Task: estimate the DFT-LDA result for A15 Mo3Pt (Pm-3n).
Answer: V/N 15 Å³ per atom
When Mo3Pt (Pm-3n) is measured, the volume is 15.50 Å³/atom (diffraction).

Q: What does PET-OMat-S (machine-learned potential) give for Ni3Cu4 (C2/m, #12) (+0.5% [010] uniaxial strain)?
A: The V/N is 11 Å³ per atom.

Q: What does PET-OMAD-S (machine-learned potential) give for ScIn2N3 (P3m1)?
A: The V/N is 15 Å³ per atom.

Q: What does r2SCAN meta-GGA give for ordered Ta0.125Nb0.875N (Pmm2, #25) (+4.5% [010] uniaxial strain)?
A: The V/N is 11 Å³ per atom.

Q: What does EAM (force field) give for FePtNi2 (P4mm)?
A: The V/N is 12 Å³ per atom.

Q: What does DFT-LDA give for Mo3Si5C8 (P3m1, #156) (biaxial ε∥ = +2%, (10-10) plane)?
A: The V/N is 11 Å³ per atom.

Task: estimate the PBE+D3(BJ) result for SrSnSe3 (P63/mmc).
Answer: V/N 28 Å³ per atom

Q: What does PET-OMAD-S (machine-learned potential) give for monoclinic NaOH (P21/m) (+3% uniaxial strain along [010])?
A: The V/N is 10 Å³ per atom.
In experiments on unstrained NaOH (P21/m), the volume is 10.98 Å³/atom (diffraction).

Q: What does DFT (PBEsol) give for CsMnP (P4/nmm) (spins alternating (001) planes)?
A: The V/N is 29 Å³ per atom.
In experiments on CsMnP (P4/nmm), the volume is 26.67 Å³/atom (diffraction).

Q: What does GFN1-xTB (tight binding) give for hcp palladium (P6_3/mmc, #194)?
A: The V/N is 16 Å³ per atom.
In experiments on Pd (Fm-3m), the volume is 14.71 Å³/atom (diffraction).

Q: What does DFT (PBEsol) give for Fe2Co3Pt (Cmmm) (-0.8% biaxial strain in the (100) plane)?
A: The V/N is 12 Å³ per atom.

Q: What does DFT (PBEsol) give for PdNi3Ge2Si2 (Pm, #6) (biaxial ε∥ = +0.8%, (100) plane)?
A: The V/N is 13 Å³ per atom.

Task: estimate the DFT (PBE) result for Mn2FeNi (P2/m) (remark: doubtful).
Answer: V/N 11 Å³ per atom

Q: What does CHGNet 0.3.0 (machine-learned potential) give for Ti2MoN3 (Immm, #71) (under an applied pressure of 12 GPa)?
A: The V/N is 9 Å³ per atom.

Task: estimate the EAM (force field) result for Ti3Al5 (Pmmm, #47) (biaxial ε∥ = +1.5%, (001) plane).
Answer: V/N 17 Å³ per atom

Q: What does PET-MAD-S 1.6 (machine-learned potential) give for SnP (I4mm)?
A: The V/N is 22 Å³ per atom.

Task: estimate the DFT (PBE) result for B2AlP2As (P3m1, #156) (+2.4% [0001] uniaxial strain).
Answer: V/N 16 Å³ per atom

Task: estimate the GFN1-xTB (tight binding) result for Ga2AlAs3 (Imm2, #44) (biaxial ε∥ = +1.6%, (001) plane).
Answer: V/N 24 Å³ per atom

Q: What does r2SCAN meta-GGA give for PtAl3 (P4/mmm)?
A: The V/N is 15 Å³ per atom.

Task: estimate the DFT (PBE) result for CsOs2O6 (Fd-3m).
Answer: V/N 15 Å³ per atom

Task: estimate the DFT-LDA result for CsCl-type VRu.
Answer: V/N 13 Å³ per atom
As measured, it has a volume of 13.50 Å³/atom (diffraction).

Task: estimate the r²SCAN+D3(BJ) result for ordered MoS0.5Se1.5 (Imm2, #44) (biaxial ε∥ = +2%, (010) plane).
Answer: V/N 20 Å³ per atom

Task: estimate the SevenNet-0 (machine-learned potential) result for AuAlO3 (C2/c, #15).
Answer: V/N 12 Å³ per atom

Q: What does DFT-LDA give for 1T-tantalum(IV) sulfide?
A: The V/N is 18 Å³ per atom.
When TaS2 (Fmm2) is measured, the volume is 35.06 Å³/atom (diffraction).

Q: What does r2SCAN meta-GGA give for In4Al2P3Sb3 (P3m1, #156)?
A: The V/N is 28 Å³ per atom.

Q: What does r2SCAN meta-GGA give for Ti3IrSi4 (Pm, #6) (biaxial ε∥ = +1%, (001) plane)?
A: The V/N is 14 Å³ per atom.

Q: What does PW91 give for NaBr (Pm-3m)?
A: The V/N is 25 Å³ per atom.
In the lab, NaBr (Fm-3m) shows a volume of 26.64 Å³/atom (diffraction).

Q: What does r2SCAN meta-GGA give for Ga2AlAs2Sb (Imm2, #44) (-2.25% [100] uniaxial strain)?
A: The V/N is 25 Å³ per atom.

Q: What does DFT (PBE) give for Ti3MoCN (Imm2) (-3% uniaxial strain along [010])?
A: The V/N is 13 Å³ per atom.

Task: estimate the SevenNet-0 (machine-learned potential) result for Ta4NbC5 (R-3m) (+3% biaxial strain in the (0001) plane).
Answer: V/N 12 Å³ per atom

Q: What does DFT (PBEsol) give for β-zinc metaphosphate (+2% [100] uniaxial strain)?
A: The V/N is 14 Å³ per atom.
Experimentally, unstrained ZnP2O6 (Cc) has a volume of 13.17 Å³/atom (293 K, diffraction).

Task: estimate the LAK result for Sr3Si2As4 (C2/c, #15).
Answer: V/N 28 Å³ per atom
Experiment gives it a volume of 26.78 Å³/atom (diffraction).